First-principles data

[PBE] wurtzite MgTe (P63mc), +2.4% uniaxial strain along [0001], other dimensions held: theoretical direct band gap = 2.211 eV [measured: unstrained MgTe (β, wurtzite, P63mc): band gap 3.49 eV (direct)]
[LDA] TaTi₂NbO₈ (Pmmm, orthorhombic): average DOS within approximately ±0.4 eV of the Fermi level = 0.586 states/eV per atom, max. atomic spin moment m_s = 0.009 μ_B
[PBEsol] Zr4C3N (Pm-3m): volume = 12.5 Å^3/atom
[PBE] AgCu₅Sb₂ (Amm2, orthorhombic): ΔE_f = 0.09 eV per atom
[PBEsol] RuCu (Cmmm, orthorhombic): ΔE_f = 0.42 eV per atom
[PBE] paraelectric LiNbO₃: theoretical electronic band gap = 2.43 eV [measured: LiNbO3 (R3c): optical gap 3.8 eV (single crystal, onset of fundamental absorption, approximate)]
[PBE] AgHgIn₆ (P6̄m2, hexagonal): average DOS within approximately ±0.2 eV of the Fermi level = 0.395 states/eV per atom
[r²SCAN] LaPd₂As₂ (I4/mmm, tetragonal), on the lattice of SrPd2As2: average DOS within approximately ±0.2 eV of the Fermi level = 0.320 states/eV per atom
[PBE] ordered InSe₀.₅S₀.₅, nanosheet (remark: without LO-TO splitting): highest phonon wavenumber at q = 0 (without LO–TO splitting) = 273 cm^-1
[optB88-vdW] WSSe (P3̄m1, trigonal): ΔE_f = -0.78 eV per atom
[PBEsol] ordered Mg₀.₅Zn₀.₅O (I4̄2d, tetragonal), -1% biaxial strain in the (100) plane: c-axis length = 9.100 Å, mass density = 4.284 g/cm³, average nearest-neighbour interatomic distance = 1.968 Å, shortest Zn–X distance (X in the first shell) = 1.977 Å, longest Zn bond length in the first coordination shell = 1.978 Å, strain component in the direction normal to (100) = 1.505 %
[PBE+U] Sr₂CrAsO₆ (Fm3̄m, cubic): ΔE_f = -2.57 eV per atom
[PET-OMat-S (machine-learned potential)] rutile GeO₂, +1.5% uniaxial strain along [110]: volume = 9.9 Å^3/atom [measured: unstrained GeO2 (P42/mnm): volume 9.26 Å³/atom (diffraction)]
[r²SCAN] Li₂Ag (P6/mmm, hexagonal), on the lattice of Li2Pt: average DOS within approximately ±0.2 eV of the Fermi level = 0.303 states/eV per atom, ⟨v_F⟩ = 8.231 10⁵ m/s
[LDA] ZrTe₂ (P3̄m1, trigonal), +1% biaxial strain in the (0001) plane: average DOS within approximately ±0.2 eV of the Fermi level = 0.333 states/eV per atom, ⟨v_F⟩ = 5.199 10⁵ m/s, strain energy per atom = 1.596 meV per atom, direction-averaged in-plane stress σ_ip (positive for tension) = 0.899 GPa
[LAK] Zn2SSe (P3m1): volume = 22.0 Å^3/atom
[GFN1-xTB (tight binding)] PbSi₄C₅ (R3m, rhombohedral) (remark: without LO-TO splitting): highest phonon wavenumber at q = 0 (without LO–TO splitting) = 876 cm^-1
[PBEsol] ZnSiN₂ (P3m1, trigonal), +1.5% biaxial strain in the (0001) plane, other dimensions held: softest optical mode frequency at q = 0 (negative if unstable) = 164.8 cm^-1
[PET-OMat-S (machine-learned potential)] Ta₄NbHfC₄ (C2/m, monoclinic): ΔE_f = -0.71 eV per atom
[PBE] TaMoC₂ (P4/mmm, tetragonal): average DOS within approximately ±0.2 eV of the Fermi level = 0.453 states/eV per atom, ⟨v_F⟩ = 6.998 10⁵ m/s
[PBE] FeAgGe₄ (I4/mcm, tetragonal): total magnetic moment per atom = 0.00 μ_B/atom
[MACE-MPA-0 (machine-learned potential)] VHfS₂Se₂, nanosheet, +1.5% biaxial strain in its plane: strain energy per atom = 3.584 meV per atom, mean normal membrane stress (tension positive) = 1.036 N/m
[PET-OMat-S (machine-learned potential)] SnBeSe2 (R-3m): softest optical mode frequency at q = 0 (negative if unstable) = -123.1 cm^-1
[PBE+D3(BJ)] MoSeTe (P3̄m1, trigonal), -2.4% biaxial strain in the (0001) plane: lattice parameter a = 3.305 Å, c-axis length = 13.37 Å, mass density = 7.947 g/cm³, average nearest-neighbour interatomic distance = 2.582 Å, shortest Mo–X distance (X in the first shell) = 2.524 Å, longest Mo bond length in the first coordination shell = 2.699 Å
[r²SCAN] Al₂InGaO₆ (R3, rhombohedral): theoretical electronic band gap = 3.92 eV
[PBEsol] LiBiZr2O6 (Pmm2): lattice parameter a = 4.024 Å, lattice constant b = 8.181 Å, c-axis length = 4.256 Å, mass density = 5.859 g/cm³, average nearest-neighbour interatomic distance = 2.057 Å
[LDA] ordered W₀.₅Mo₀.₅N (P3m1, trigonal): volume = 11.4 Å^3/atom
[SCAN] InH₂F (P4/mmm, tetragonal): average DOS within approximately ±0.2 eV of the Fermi level = 0.058 states/eV per atom
[PBEsol] SnGeSi₂O₈ (Cmmm, orthorhombic): conduction-band effective mass = 0.28 mₑ
[r²SCAN] YScGa4N6 (Cm), -1.6% biaxial strain in the (100) plane: lattice parameter a = 5.915 Å, lattice constant b = 9.953 Å, c-axis length = 5.139 Å, mass density = 5.454 g/cm³, average nearest-neighbour interatomic distance = 1.978 Å, shortest Sc–X distance (X in the first shell) = 2.105 Å
[HSE06] fluorite CaF₂: theoretical electronic band gap = 9.19 eV [measured: band gap 11.6 eV]
[PBEsol] InGaNAs (R3m, rhombohedral): volume = 15.7 Å^3/atom